[r²SCAN+D4] AlKSiO₄ (I4̄), biaxial ε∥ = +3.6%, (110) plane: volume = 15.9 A^3/atom [expt.: unstrained AlKSiO4 (P63): volume 14.35 Å³/atom (diffraction)]
[SevenNet-0 (machine-learned potential)] Al₄InSb₃As₂ (R3m): polycrystalline shear modulus in the Voigt-Reuss-Hill approximation = 19.51 GPa, VRH Young's modulus = 51.74 GPa, C11 = 77.31 GPa, C12 = 36.61 GPa, C13 = 34.44 GPa, C33 = 81.44 GPa
[r²SCAN] SnMg₂O₄ (Pbam) (remark: without LO-TO splitting): highest Γ-point phonon frequency = 707 cm⁻¹
[GGA-PBEsol] Pb₅MgSSe₅ (P2/m), biaxial ε∥ = +1.5%, (001) plane: calculated lowest direct band-gap energy E_dir = 0.244 eV